Computed values

When ZrTiGe2O8 in Immm is calculated with DFT-HSE06, the lowest optical phonon at the zone centre (negative if imaginary) is 82.07 cm⁻¹.
When InGa2P2Sb in Imm2 is calculated with DFT-r2SCAN, the volume is 24.7 Å³/atom.
We ran HSE06+D3(BJ) on InSbSTe2 in C2/m (remark: doubtful) and found that its hole mass (harmonic mean over directions) is 0.528 m_e.
When monoclinic HfSi$_{2}$Ge$_{3}$N$_{8}$ in C2/m is calculated with r2SCAN+D3(BJ)-ATM, the formation energy is -0.61 eV/atom.
We ran EAM (force field) on TiCo2Pt in P4/mmm (-1.5% biaxial strain in the (001) plane) (remark: doubtful: it relaxed to a cell whose proportions differ from the given one's by over 8%; without LO-TO splitting) and found that its highest zone-center phonon is 305 cm-1.
When trigonal Fe$_{3}$MoAl$_{2}$ in P3m1 is calculated with DFT-HSE06, the bulk modulus is 141 GPa.
We ran AM05 on Heusler NbRu$_{2}$Al (+0.5% uniaxial strain along [111]) and found that its density of states within about 0.2 eV of the Fermi level is 0.083 states/eV per atom, its energy relative to the unstrained cell is 0.330 meV/atom and its uniaxial stress, positive in tension is 1.539 GPa.
We ran WC on cubic Ti$_{3}$Sn in Pm-3m (+1% uniaxial strain along [111]) and found that its density of states within about 0.2 eV of the Fermi level is 1.508 states/eV per atom.
We ran r2SCAN+rVV10 on tetragonal Na$_{3}$H$_{2}$At in I4/mmm and found that its computed band gap is 3.75 eV.
We ran PET-MAD-S 1.6 (machine-learned potential) on tetragonal LaHfAs in P4/nmm and found that its elastic constant C44 is 33.90 GPa, its Poisson's ratio (Hill average) is 0.283, its longitudinal speed of sound in a polycrystal is 3.525 km/s, its transverse speed of sound in a polycrystal is 1.938 km/s and its elastic Debye temperature is 222.1 K.
We ran r2SCAN+SOC on In2AlGaS4 in I-42m and found that its formation energy is -0.88 eV/atom.
In the lab, TiO2 (P42/mnm) shows a longitudinal speed of sound of 9.26 km/s (Voigt-Reuss-Hill average of measured elastic constants). In the lab, TiO2 (phase not stated) shows a Debye temperature of 760 K (calorimetric, low-temperature limit). In the lab, TiO2 (rutile, P42/mnm) shows a transverse speed of sound of 5.076 km/s (single crystal, 298 K, Hill average from single-crystal constants, Brillouin scattering). In the lab, TiO2 (tetragonal) shows a Poisson's ratio of 0.268 (polycrystal, 293 K). We ran PET-OMAD-S (machine-learned potential) on anatase TiO$_{2}$ and found that its elastic constant C44 is 38.84 GPa, its Poisson's ratio (Hill average) is 0.370, its longitudinal speed of sound in a polycrystal is 8.199 km/s, its transverse speed of sound in a polycrystal is 3.726 km/s and its elastic Debye temperature is 557.4 K.
When Ag5Sn in R32 is calculated with DFT-r2SCAN, the resistivity times mean free path, ρλ (along c) is 13.31 10⁻¹⁶ Ω m².
When CaZrPbO5 in P-1 is calculated with DFT-PBEsol, the static dielectric constant is 34.7.
We ran M06-SX on trigonal Pb$_{3}$Zr$_{2}$HfO$_{9}$ in P3m1 and found that its computed band gap is 4.47 eV.
We ran DFT-PBEsol on ScCoSi in P4/nmm (on the lattice of LuCoSi) (remark: without LO-TO splitting) and found that its highest zone-center phonon is 361 cm-1.
When rhombohedral SrNiAuAg in R3m is calculated with HSE12, the volume is 22.9 Å³/atom.
When rhombohedral VGaF$_{6}$ in R-3 (+2.25% biaxial strain in the (0001) plane) is calculated with HSE12s, the lowest optical phonon at the zone centre (negative if imaginary) is 67.96 cm⁻¹.
We ran DFT-r2SCAN on monoclinic Rb$_{2}$YScSeS$_{3}$ in Pm and found that its computed band gap is 2.21 eV.
We ran rVV10 on SnGeO2 in P4mm (remark: doubtful) and found that its lowest optical phonon at the zone centre (negative if imaginary) is 62.02 cm⁻¹.
We ran HISS on La3MoO6 in R-3 (remark: not the ground state) and found that its magnetic moment is 0.30 μB/atom.
When 4Hb-TaS$_{2}$ in P6$_{3}$/mmc (+0.5% biaxial strain in the (0001) plane) is calculated with r2SCAN+D3(BJ)-ATM, the density of states within about 0.4 eV of the Fermi level is 0.523 states/eV per atom, the energy relative to the unstrained cell is 0.767 meV/atom and the mean in-plane stress, positive in tension is 1.232 GPa.
We ran DFT-PBEsol on ZrCo3B in Pm-3m and found that its volume is 11.2 Å³/atom.
When monoclinic Cd$_{3}$Zn$_{3}$S$_{2}$Te$_{4}$ in Cm is calculated with LC-ωPBE, the computed smallest direct gap is 5.924 eV.